DFT results

As measured, unstrained Ga2O3 (β, C2/m) has a thermal conductivity of 21 W/(m K). With PET-OMAD-S (machine-learned potential), we obtain for beta-Ga2O3 (space group C2/m) ((010) biaxial strain, ε = -1.5%) a mean κ_lat (T = 300 K) of 16.32 W/m·K and a κl,avg (300 K, no isotope scattering) of 16.49 W/m·K. As measured, BaO (Fm-3m) has a thermal conductivity of 3 W/(m K) (ceramic, 298 K), a thermal conductivity of 2.3 W/(m K) (300 K) and a thermal conductivity of 3 W/(m K) (300 K, experimental value quoted from Landolt-Börnstein). Calculations on NiAs-type BaO with PET-OMat-S (machine-learned potential) yield a mean κ_lat (T = 300 K) of 3.571 W/m·K, a lattice thermal conductivity perpendicular to the c axis at 300 K of 3.259 W/m·K, a κL,c(300 K) of 4.195 W/m·K and a κl,avg (300 K, no isotope scattering) of 3.578 W/m·K. Calculations on zincblende BeSe (space group F-43m) ((001) biaxial strain, ε = +3%) with PET-OMat-S (machine-learned potential) yield a mean κ_lat (T = 300 K) of 82.89 W/m·K, a lattice thermal conductivity perpendicular to the c axis at 300 K of 83.36 W/m·K, a κL,c(300 K) of 81.92 W/m·K and a κl,avg (300 K, no isotope scattering) of 173.1 W/m·K. With GGA-PBEsol, we obtain for SrO2 (space group Pna2_1) a mean κ_lat (T = 300 K) of 4.111 W/m·K and a κl,avg (300 K, no isotope scattering) of 4.117 W/m·K. In the lab, NbLiO3 (R3c) shows a thermal conductivity of 4.18 W/(m K), a thermal conductivity of 4.5 W/(m K) (single crystal, in the basal plane, 300 K) and a thermal conductivity of 4.4 W/(m K) (single crystal, along c, 300 K). Calculations on ferroelectric NbLiO3 (space group R3c) with PET-OMat-S (machine-learned potential) yield a mean κ_lat (T = 300 K) of 3.405 W/m·K, a lattice thermal conductivity perpendicular to the c axis at 300 K of 2.946 W/m·K, a κL,c(300 K) of 4.324 W/m·K and a κl,avg (300 K, no isotope scattering) of 3.410 W/m·K. With PET-OMAD-S+D3(BJ) (machine-learned potential), we obtain for MgBaAsF (space group P4/nmm) a mean κ_lat (T = 300 K) of 5.191 W/m·K, a lattice thermal conductivity perpendicular to the c axis at 300 K of 6.334 W/m·K, a κL,c(300 K) of 2.906 W/m·K and a κl,avg (300 K, no isotope scattering) of 5.325 W/m·K. Experiment gives SnO2 (P42/mnm) a thermal conductivity of 30.3 W/(m K) (ceramic, 311 K, 98% SnO2, bulk density 6.62 g/cm3). With PET-MAD-S 1.6 (machine-learned potential), we obtain for SnO2 (space group C2/m) a mean κ_lat (T = 300 K) of 27.75 W/m·K and a κl,avg (300 K, no isotope scattering) of 28.93 W/m·K. Calculations on AlB3N4 (space group P-43m) (-1.5% uniaxial strain along [111]) with PET-OMAD-S (machine-learned potential) yield a mean κ_lat (T = 300 K) of 148.0 W/m·K, a lattice thermal conductivity perpendicular to the c axis at 300 K of 145.0 W/m·K, a κL,c(300 K) of 153.9 W/m·K and a κl,avg (300 K, no isotope scattering) of 156.7 W/m·K. Calculations on CaTe (space group P63/mmc) with r²SCAN yield a mean κ_lat (T = 300 K) of 7.473 W/m·K, a lattice thermal conductivity perpendicular to the c axis at 300 K of 4.798 W/m·K, a κL,c(300 K) of 12.82 W/m·K and a κl,avg (300 K, no isotope scattering) of 7.675 W/m·K. Measurements on unstrained ZnSe (F-43m) find a thermal conductivity of 18 W/(m K) (300 K, CVD material). Calculations on zinc-blende ZnSe (space group F-43m) (-1% biaxial strain in the (110) plane) with r²SCAN yield a mean κ_lat (T = 300 K) of 20.95 W/m·K and a κl,avg (300 K, no isotope scattering) of 22.21 W/m·K. In experiments on Cu2CdSnSe4 (I-42m), the thermal conductivity is 2.9 W/(m K) (polycrystal, 295 K, laser flash) and the thermal conductivity is 1.01 W/(m K) (stannite, 298 K). With PET-OMat-S+D3(BJ) (machine-learned potential), we obtain for stannite Cu2CdSnSe4 (space group I-42m) a mean κ_lat (T = 300 K) of 3.329 W/m·K, a lattice thermal conductivity perpendicular to the c axis at 300 K of 3.615 W/m·K, a κL,c(300 K) of 2.756 W/m·K and a κl,avg (300 K, no isotope scattering) of 3.360 W/m·K. When Mg2SiO4 (forsterite, Pnma) is measured, the thermal conductivity is 3.3 W/(m K) (ceramic), the thermal conductivity is 5.12 W/(m K) (average over directions) and the thermal conductivity is 3 W/(m K) (ceramic, approximate typical value). With GGA-PBEsol, we obtain for Mg2SiO4 (space group P-3m1) a mean κ_lat (T = 300 K) of 8.549 W/m·K, a lattice thermal conductivity perpendicular to the c axis at 300 K of 5.989 W/m·K, a κL,c(300 K) of 13.67 W/m·K and a κl,avg (300 K, no isotope scattering) of 8.703 W/m·K.